Sc3SbTe2 (No. 15) was studied in SevenNet-l3i5 (machine-learned potential), where its ΔE_f equals -1.13 eV/atom. Within DFT-PBEsol, a vanadium substitutional on hafnium (site 3 of 3) in hafnium titanium carbide (Hf5TiC6) (No. 164) (sublattice concentration 1/20) is found to have a N(E) within ~0.4 eV of E_F of 0.178 states/eV per atom. Within PBEsol+D3, a (010)-oriented Hg5SeTe4 surface (No. 8) (9.1 Å thick film) (remark: doubtful: the cells may differ in a second way, such as a distortion that only some of them made, so their differences needn't come from the stated change) is found to have a computed direct band gap of 0.943 eV. CdZn4S2Te3 (No. 160) was studied in Stillinger-Weber (force field), where its bulk modulus K equals 75 GPa. Within HSEsol, Na2NiFeF7 (Imma) (remark: not the ground state) is found to have a computed largest eigenvalue gap in the neighborhood of the Fermi level of 3.180 eV, a computed E_gap (HOMO-LUMO) of 3.180 eV and a largest single-site spin moment (m_max) of 4.274 μB. In experiments on it, the ordered moment is 4.93 μB (for Fe, 4.2 K, neutron powder diffraction). Within DFT (r2SCAN), Pt6AgIn (P4/mmm) is found to have a cell parameter a of 4.006 Å and a cell length c of 7.929 Å. Within HSE12s, a gallium substitutional on tin in Rh3BSn (No. 140) (sublattice concentration 1/6) is found to have a N(E) within ~0.4 eV of E_F of 0.352 states/eV per atom. A neutral N interstitial in Ti4SiN2 (Cmcm) (42-atom cell) was studied in DFT-PBEsol, where its N(E) within ~0.4 eV of E_F equals 0.489 states/eV per atom. strontium yttrium fluoride (SrY2F8) (No. 123) was studied in hybrid DFT (HSE06), where its computed largest eigenvalue gap in the neighborhood of the Fermi level equals 9.056 eV and its computed E_gap (HOMO-LUMO) equals 9.056 eV. Within DD-RSH-CAM, an indium substitutional on tin in SnH2F2 (No. 4) (sublattice concentration 1/6) (remark: doubtful) is found to have a computed largest eigenvalue gap in the neighborhood of the Fermi level of 3.397 eV. The (101) surface of Hf5RhSb2 (I4/mcm) (7.3 Å film) was studied in DFT (r2SCAN), where its mean distance to the closest neighbouring atom equals 2.733 Å, its distance between the top and bottom atomic planes of the slab equals 6.281 Å and its minimum interatomic distance equals 2.526 Å. Within hybrid DFT (HSE06), the (110) facet of Hf-Ag-Cu compound Hf2AgCu (No. 99) (11.7 Å thick film) (remark: doubtful: it includes the strain energy of another functional's geometry) is found to have a γ_surf of 1.81 J/m².